According to DFT-PBEsol, hexagonal Ti3Pb in P63/mmc, hexagonal (on the lattice of Ti3Sn) has a mean nearest-neighbour (NN) spacing of 2.852 Å and an average distance from the Pb site to its 12 nearest neighbors of 2.924 Å.
According to DFT-PBEsol, cubic LaBiAl2O6 in Fm-3m, cubic has an arithmetic mean of the Voigt and Reuss shear moduli of 131.7 GPa, a VRH-averaged elastic modulus E of 325.8 GPa, an elastic stiffness c11 of 349.9 GPa, an elastic stiffness c12 of 134.7 GPa and an elastic stiffness c44 of 150.7 GPa.
At the DFT-PBE level, orthorhombic Na2HgGeO4 in Pmm2, orthorhombic (at 3 GPa) shows a volume of 12.1 Å³/atom.
According to DFT-PBEsol, tetragonal ruthenium sesquisilicide (-4.5% uniaxial strain along [001]) has a computed Eg (direct) of 0.166 eV. Experiment gives unstrained Ru2Si3 (high-temperature, P-4c2) a band gap of 0.44 eV (thermal gap).
At the optB88-vdW level, trigonal ZrTaAlC in P3m1, trigonal (remark: doubtful: it includes the strain energy of another functional's geometry) shows a heat of formation of -0.65 eV/atom.
At the PBE+U level, cubic cesium magnesium fluoride in Pm-3m, cubic shows a B0 of 63 GPa.
At the DFT-PBE level, rhombohedral strontium titanium oxide in R3m, rhombohedral shows a total energy with respect to the P4mm structure of -0.38 meV/atom.
At the PET-OMat-S (machine-learned potential) level, monoclinic Cd4SSeTe2 in Pm, monoclinic shows a B0 of 40 GPa.
According to DFT-r2SCAN, chalcopyrite copper gallium selenide (-1.2% biaxial strain in the (001) plane) has a unit cell dimension a of 5.543 Å, a c-axis lattice parameter of 11.25 Å, a mass per unit volume of 5.594 g/cc, a mean nearest-neighbour (NN) spacing of 2.405 Å, a shortest Ga–neighbor distance in the first coordination shell of 2.427 Å and a distance from Ga to its farthest first-shell neighbor of 2.427 Å. Experiment gives unstrained CuGaSe2 (chalcopyrite, I-42d) a density of 5.56 g/cm³. Experiment gives unstrained CuGaSe2 (I-42d) a = 5.612 Å.
At the DFT (LDA) level, TaNbTe4 in P-6m2 (at 4 GPa) shows a DOS within ~0.2 eV of EF of 0.971 states/eV per atom.
At the DFT-PBE level, Sc4In2AlN7 in R3m shows a unit cell dimension a of 3.203 Å, a c-axis lattice parameter of 54.52 Å, a mass per unit volume of 5.496 g/cc, a mean nearest-neighbour (NN) spacing of 2.236 Å, a shortest Al–neighbor distance in the first coordination shell of 2.150 Å and a distance from Al to its farthest first-shell neighbor of 2.168 Å.
At the DFT-PBEsol level, Ge3Si2C in Imm2 (at 15 GPa) shows a distance from Si to its farthest first-shell neighbor of 2.248 Å and a ΔV/V0 of -11.08 %.
At the DFT (LDA) level, In2S3 in R-3m shows a computed band gap Eg of 0.31 eV. When In2S3 (I41/amd) is measured, the band gap is 2.12 eV (powder, optical characterisation).
According to DFT-PBE, rhombohedral LaSc2BiO6 in R3, rhombohedral (remark: doubtful: it includes the strain energy of another functional's geometry) has a heat of formation of -2.85 eV/atom.
According to DFT-PBEsol, tetragonal Ga2AlSb3 in I-4m2, tetragonal has a B0 of 52 GPa.
At the DFT-r2SCAN level, hexagonal KSnSb in P63mc, hexagonal shows a B0 of 24 GPa.
According to DFT-PBEsol, rhombohedral ZnMn4O8 in R-3m, rhombohedral has a heat of formation of -1.64 eV/atom.
According to AM05, rutile vanadium dioxide in P42/mnm, tetragonal has a DOS within ~0.2 eV of EF of 0.547 states/eV per atom, a spin polarization near the Fermi level of 83.21 % and a largest local magnetic moment (spin contribution) of 0.802 μB.
At the PBEsol+D3 level, rhombohedral BiInSe2Te in R3m, rhombohedral shows an elastic stiffness c33 of 64.68 GPa, an elastic stiffness c44 of 20.68 GPa and a νH of 0.336.
At the WC level, trigonal IrCu2 in P-3m1, trigonal (remark: doubtful: it includes the strain energy of another functional's geometry) shows a heat of formation of 0.07 eV/atom.
At the MS2 level, cubic aluminum antimonide in F-43m, cubic shows a harmonic mean of the directional hole effective masses of 0.225 m₀. In the lab, it shows a hole mass of 0.4 m_e.
According to DFT-PBE, trigonal SrMgCuAs2 in P3m1, trigonal (on the lattice of SrMgCuSb2) has a computed band gap Eg of 0.00 eV.
At the DFT-PBEsol level, ScAlN2 in P-3m1 shows a minimum optical phonon frequency ω_min at the Γ point (imaginary modes negative) of 125.2 cm-1.
According to DFT-PBEsol, rhombohedral ordered Sn0.5Si0.5C in R3m, rhombohedral has a B0 of 169 GPa.